Computed values

When rock salt TiN (+1.6% axial strain in the [111] direction) is calculated with PBE, the V/N is 9.7 Å³ per atom. Experiment gives unstrained TiN (Fm-3m) a volume of 9.51 Å³/atom (diffraction).
We ran PBE on rutile SnO2 [P42/mnm] (started as rutile) and found that its V/N is 12.6 Å³ per atom. In experiments on SnO2 (P42/mnm), the volume is 11.97 Å³/atom (diffraction).
We ran PET-MAD-S 1.6 (machine-learned potential) on ZrTa3Nb4N8 [P3m1] and found that its V/N is 10.8 Å³ per atom.
We ran PET-OMAD-S (machine-learned potential) on Ta2Si3C5 [I-4m2] and found that its V/N is 11.8 Å³ per atom.